First-principles data

ordered HgMo2Te1.5Se2.5 [Pm, monoclinic] / HSE06 with spin-orbit coupling / calculated band gap: 1.08 eV
Ba3Co(CN)3 [P63/m, hexagonal] / HSE06 / calculated band gap: 1.18 eV
Pb2TiSnO6 [I4mm, tetragonal] / HSE06 / calculated band gap: 3.55 eV
LuAgCd3Se5 [P3m1] / DD-RSH-CAM with spin-orbit coupling / calculated band gap: 1.85 eV
IrSbAs [P21/c, monoclinic] / HSE06 / calculated band gap: 1.28 eV [experiment: IrSbAs (phase not stated): band gap = 0.4 eV (ceramic, thermal gap, approximate, from data up to 800 K, resistivity vs temperature)]
InHfTaN4 [Ima2, orthorhombic] / HSE06 / calculated band gap: 1.77 eV
LiAgTe [P63mc, hexagonal] / HSE06 / calculated band gap: 1.17 eV
SrTiN2 [P4/nmm] / HSE06 / calculated band gap: 1.99 eV [experiment: band gap = 1.63 eV (polycrystal, optical absorption edge)]
RbCaI3 [Pm-3m, cubic] / HSE06 / calculated band gap: 4.41 eV
CuAlSbI [Pmm2, orthorhombic] / HSE06 / calculated band gap: 0.17 eV
Ba2IrAl [R3m, rhombohedral] / r²SCAN / calculated band gap: 0.00 eV
Cs4Ge2ICl7 [Cm] / r2SCAN+rVV10 / calculated band gap: 1.78 eV
potassium tetraselenoantimonate [I-43m, cubic] / r2SCAN+rVV10 / calculated band gap: 1.75 eV
Mo2CClF [P3m1, trigonal] / HSE06 / calculated band gap: 0.72 eV
Bi2(CN2)3 [R-3c] / HSE06 / calculated band gap: 2.87 eV
W2B7 [P-3m1, trigonal] / r²SCAN / calculated band gap: 0.00 eV